Computed values

Compound  Space group  Case  Method  Remark  Computed band-gap energy [eV]  lab value
cubic Cd4Se3S  P-43m  -  PBE0  -  2.27  -
tetragonal AlIn2GaAs4  P-42m  -  GW (G₀W₀@PBE)  -  0.88  -
rhombohedral MoSeTe  R3m  sheet, thickness of 2 layers  LDA  -  0.69  -
cassiterite (tin dioxide)  -  (001) surface plane, 8.0 Å thick  HSE06@PBE  -  2.16  bulk SnO2 (rutile, P42/mnm): band gap 3.8 eV (powder, UV-vis-NIR diffuse reflectance)
Ga2SeS  -  sheet  r²SCAN  -  2.66  -
β-Ge3N4  P63/m  (0001) surface, 7.7 Å film  LAK  -  1.33  -
tetragonal AlBAs2  P-4m2  -  HSE03  -  1.17  -
rhombohedral MnBi2Se2Te2  R-3m  sheet, 1-layer  LDA  -  0.18  -
LiFeP  P4/nmm  (100) surface, 9.1 Å film  WC  doubtful  0.00  -
gamma-TiCu  P4/nmm  -  r2SCAN+rVV10  -  0.00  -
monoclinic Ta3NbN4  C2  -  AM05  -  0.45  -
orthorhombic In2GaAsSb2  Imm2  -  HSE06  doubtful: the step to a band edge, which was taken from another method's bands, may not hold here  0.00  -
Mg5Au2Zn5  Pm  -  PBE  -  0.00  -
rhombohedral MgZnO2 (10-10)  R-3m  5.3 Å thick  HSE06@PBE  -  2.67  Mg0.5Zn0.5O (alloy): band gap 4.5 eV (film, metastable solid solution)
rhombohedral VHfTaSe6  R3  sheet, thickness of 2 layers  PBE+D3(BJ)  -  0.00  -
hexagonal titanium arsenide (11-20)  P63/mmc  9.1 Å thick  PBE  -  0.00  -
rhombohedral BaPbSSe (11-20)  R3m  9.0 Å thick  HSE06@PBE  -  2.65  -
CuAu-ordered AlGaN2  -  -  PBEsol  -  2.80  -
diaspore (HAlO2)  Pnma  (110) surface, 6.9 Å film  HSE06  -  4.79  -
cubic cobalt antimony sulfide (001)  P213  8.6 Å thick  PBEsol  doubtful: the gap is so narrow that the bands may be crossed or inverted  0.12  bulk CoSbS (pararammelsbergite type, Pbca): band gap 0.5 eV (thermal gap, from data above 600 K, resistivity vs temperature)
monoclinic LiAgTaNbO6  C2  -  HSE06  -  3.86  -
1T-tin diselenide  -  sheet, 1-layer  HSE06@PBE  -  1.39  bulk SnSe2 (P-3m1): band gap 1.0 eV
orthorhombic antimony trisulfide  Pnma  sheet, thickness of 2 layers  HSE06  -  1.79  bulk Sb2S3 (orthorhombic stibnite, Pnma): band gap 1.7 eV (single crystal, optical absorption)
wurtzite zinc oxide (10-10)  -  11.2 Å thick  r²SCAN  -  1.27  bulk ZnO (wurtzite, P63mc): band gap 3.37 eV